Calculated properties

formula  space group  lab value  theory  volume per atom [Å^3/atom]
CsRb2AuO2  Pnnm  -  r2SCAN meta-GGA  27
Zn4Se2I3Br  Pmm2  -  HSE06+D3  28
Zr4CN3  R-3m  -  r2SCAN meta-GGA  12
ScNbN2  P6_3/mmc  -  r2SCAN meta-GGA  11
LiGe2N3  Cmc21  -  r2SCAN meta-GGA  11
CaCO3  P21/m  CaCO3 (R-3c): volume 12.25 Å³/atom (295 K, diffraction)  r2SCAN meta-GGA  12
Ca3Cu2(CN2)N2  P-4m2  -  r2SCAN meta-GGA  15
Zr2SiAs3  P-4m2  -  GGA-PBE  19
Y3B2  P-6m2  -  r2SCAN meta-GGA  20
LiPtAlGe  F-43m  -  r2SCAN meta-GGA  14
Si3B2O9  C2  -  r2SCAN+rVV10  11
orthorhombic BaH2  -  volume 18.54 Å³/atom (diffraction)  r2SCAN+rVV10  18
CaRe2O8  P4/nnc  -  HSE06 hybrid DFT  19
orthorhombic ZnSnN2  Pna21  -  r2SCAN meta-GGA  13
CsAlGeTe3  Cmcm  -  r2SCAN+rVV10  35
BiAlTe  R-3m  -  r2SCAN+rVV10  34
BaCuScS3  Cmcm  -  HSE06 hybrid DFT  21
jacutingaite-type HgPd2Se3  -  -  r2SCAN+rVV10  21
Lu2PdZn  Fm-3m  -  r2SCAN meta-GGA  20
NaHoGa4  P-6m2  -  r2SCAN meta-GGA  19
BaIn2Al2  I4/mmm  -  r2SCAN meta-GGA  27
Ba2CaTi3O9  Amm2  -  r2SCAN meta-GGA  13
TcRu2Si2  I4mm  -  r2SCAN meta-GGA  13
LiNbTeO5  P2_1  -  r2SCAN meta-GGA  14